Compound, Space group, Case, Method, Mean electron mass [m_e], experiment
Mg5ZnO6, Cmmm, at 12 GPa, PBEsol, 0.35, -
cubic perovskite SrTiO3, -, under biaxial strain of -1% in the (001) plane, LDA, 0.55, "SrTiO3 (Pm-3m): electron mass 1.8 mₑ (roughly, a density-of-states mass, at light doping, below 9 K, from the electronic specific heat, on Nb-doped single crystals)"
fluorite MgF2, Fm-3m, -, r2SCAN+D3(BJ), 0.51, -
α-quartz SiO2, "P3_121, #152", under biaxial strain of -0.5% in the (0001) plane, PBE, 0.50, "SiO2 (amorphous): electron mass 0.5 m_e (film, tunnelling effective mass, thermally grown thin oxide, Fowler-Nordheim tunnelling)"